Computed values

## Cd4SSe2Te (R3m), on the lattice of Hg4SSe2Te
HSE06 hybrid DFT results
calculated smallest valence-to-conduction band gap at the same k-point: 0.807 eV

## Hg₂CuBS₄ (I4̄), +1.5% uniaxial strain along [100], other dimensions held
HSE12s results
calculated smallest valence-to-conduction band gap at the same k-point: 1.318 eV

## MgSn₂Pb₂Te₅ (R3m)
DFT (PBEsol) results
calculated energy band gap: 0.27 eV

## cobalt monosilicide (Pnma)
r2SCAN meta-GGA results
remark: without LO-TO splitting
top zone-centre optical mode: 469 cm^-1
experimental value: CoSi (P213): highest zone-centre phonon = 420 cm⁻¹ (single crystal, infrared reflectivity)